DFT results

## OsTe2 (Pa-3)
BLYP results
volume: 24 Å³ per atom
observed: volume = 21.81 Å³/atom (diffraction)

## CeTe$_3$ (Cmcm, #63)
rev-vdW-DF2 results
volume: 31 Å³ per atom
observed: CeTe3 (Ama2): volume = 31.13 Å³/atom (diffraction)

## C15 ScAl$_2$ (Fd-3m, #227)
r2SCAN+rVV10 results
volume: 18 Å³ per atom

## Cu$_2$MnIn (Fm-3m, #225)
r2SCAN+D3 results
volume: 14 Å³ per atom
observed: volume = 15.02 Å³/atom (diffraction)

## chalcopyrite LiGaTe$_2$ (I-42d, #122)
HSE06 results
volume: 30 Å³ per atom

## Zr5Ge3 (P63/mcm)
r2SCAN-L results
volume: 20 Å³ per atom

## hydrophilite (CaCl$_2$)
r2SCAN+D3 results
volume: 27 Å³ per atom
observed: volume = 28.09 Å³/atom (diffraction)

## LiN$_3$ (C2/m, #12)
r2SCAN, at 300 K with vibrations results
volume: 11 Å³ per atom

## BaTiSi3O9 (P-6c2)
r2SCAN+rVV10 results
volume: 13 Å³ per atom
observed: volume = 13.31 Å³/atom (diffraction)

## rock-salt TaC (Fm-3m)
revPBE results
volume: 11 Å³ per atom
observed: volume = 11.04 Å³/atom (diffraction)

## alpha-Dy$_2$S$_3$
LAK results
volume: 22 Å³ per atom
observed: volume = 21.38 Å³/atom (diffraction)

## BaLa2In2Se7 (Pbam)
BEEF-vdW results
volume: 29 Å³ per atom